Computed values

Q: What does r2SCAN give for V6TeSe [Pm-3]?
A: The enthalpy of formation is -0.22 eV atom⁻¹.

Task: estimate the PBEsol result for ScAu4 [I4/m].
Answer: mean atomic volume 17.2 Å³ per atom

Q: What does GAM give for a neutral Cu interstitial in NaSrCuF6 [P312] (27-atom cell, from the pure elements) (remark: doubtful: it includes the strain energy of another functional's geometry)?
A: The ΔEf is -2.47 eV.

Q: What does HSE06 give for a thin film exposing the (110) face of lanthanum dititanate (thickness ≈ 12 Å, indices referred to the ordered cell)?
A: The calculated minimum direct band gap is 5.487 eV.

Q: What does SevenNet-l3i5 (machine-learned potential) give for the Fe-Pd-Al compound FePdAl2 [P4/mmm]?
A: The second-order elastic constant C44 is 94.55 GPa, the Poisson's ratio (Voigt–Reuss–Hill average) is 0.348, the polycrystalline longitudinal elastic wave velocity vl is 6.918 km s⁻¹, the aggregate shear-wave velocity VS is 3.344 km s⁻¹ and the elastic Debye temperature θD is 476.3 K.

Q: What does SevenNet-l3i5 (machine-learned potential) give for the Ca-Mg-Cu compound CaMg2Cu2 [C2/m]?
A: The mean atomic volume is 21.7 Å³ per atom.

Q: What does HSE06 give for MgHfNi [P-62m]?
A: The enthalpy of formation is -0.15 eV atom⁻¹.

Task: estimate the WC result for the Mn-Fe-Al compound MnFeAl2 [Fm-3m].
Answer: total magnetic moment per atom 0.65 μB per atom
In the lab, MnFeAl2 (alloy, Pm-3m) shows a saturation moment per atom of 0.44 μB (2 K, SQUID).

Q: What does SG4 give for the (001) surface plane of Nb-Mo compound Nb2Mo [I4/mmm] (14.6 Å thick)?
A: The surface energy per unit area is 2.90 J/m^2.

Task: estimate the HSE06 result for the (110) surface plane of cobalt nickel zinc germanide (CoNiZnGe) [F-43m] (4.0 Å thick).
Answer: mean density of states in a window of roughly ±0.2 eV centred on EF 0.333 states/eV per atom, spin polarization near EF -4.03 % and maximum local spin moment 1.908 μ_B

Task: estimate the r2SCAN result for an isolated sheet of Mo2SSe3 [Pmc2_1] (layer count 1).
Answer: calculated bandgap energy 1.71 eV

Task: estimate the B1WC result for a Cl dopant on a Br site in Li5NBr2 [Immm] (substitution level 1/8).
Answer: calculated width of the largest electronic gap close to EF 3.252 eV and calculated energy gap between occupied and unoccupied states 3.252 eV

Q: What does r2SCAN give for sodium thallium niobium oxide (Na2TlNbO4) [I-42m] (remark: doubtful: it includes the strain energy of another functional's geometry)?
A: The enthalpy of formation is -2.20 eV atom⁻¹.

Q: What does PBEsol give for the (101) surface plane of platinum telluride (PtTe) [P4_2/mmc] (6.8 Å thick)?
A: The mean density of states in a window of roughly ±0.2 eV centred on EF is 0.596 states/eV per atom.

Q: What does HSE06+D3(BJ) give for the neutral Bi self-interstitial in Bi3Sb3Se2Te7 [P1] (30-site supercell, all Δμ = 0 relative to the elemental phases) (remark: doubtful: it includes the strain energy of another functional's geometry)?
A: The ΔEf is 1.12 eV.

Task: estimate the r2SCAN0 result for an Y dopant on a W site in triclinic copper tungstate [P-1] (substitution level 1/4) (remark: not the ground state).
Answer: calculated energy gap between occupied and unoccupied states 2.823 eV, M_tot per cell 3 μ_B and maximum local spin moment 1.190 μ_B

Task: estimate the PBEsol result for CaIr2SiGe [P4/nmm].
Answer: mean density of states in a window of roughly ±0.4 eV centred on EF 0.439 states/eV per atom

Q: What does r2SCAN give for the neutral Te vacancy (next to 1 Sn and 3 V) in vanadium chromium tin telluride (V3CrSnTe8) [R3m] (supercell of 26 atoms)?
A: The mean radial shift ⟨Δr⟩ of the defect's first neighbours (negative if inward) is -0.001 angstrom and the largest displacement magnitude among host-lattice atoms is 0.341 angstrom.

Q: What does HSE06 give for the (110) surface of Ta2WMo6 [C2/m] (8.4 Å film)?
A: The vacuum work function is 3.96 eV.

Q: What does SOGGA give for the (101) surface plane of tantalum tungsten silicide (TaWSi4) [P4/mmm] (12.0 Å thick)?
A: The mean density of states in a window of roughly ±0.2 eV centred on EF is 0.431 states/eV per atom.

Task: estimate the r2SCAN result for MgCdSeTe [R3m].
Answer: calculated bandgap energy 1.55 eV

Task: estimate the PBEsol result for a Zn dopant on a Hg site (site 2 of 2) in cadmium mercury telluride (CdHg3Te4) [P-4m2] (substitution level 1/12).
Answer: substitution energy -0.43 eV

Q: What does HSE06 give for Mg11PbGe12O36 [C2]?
A: The calculated width of the largest electronic gap close to EF is 2.999 eV and the calculated energy gap between occupied and unoccupied states is 2.999 eV.

Task: estimate the PBEsol result for Ti2TaC2N [P-3m1].
Answer: enthalpy of formation -1.19 eV atom⁻¹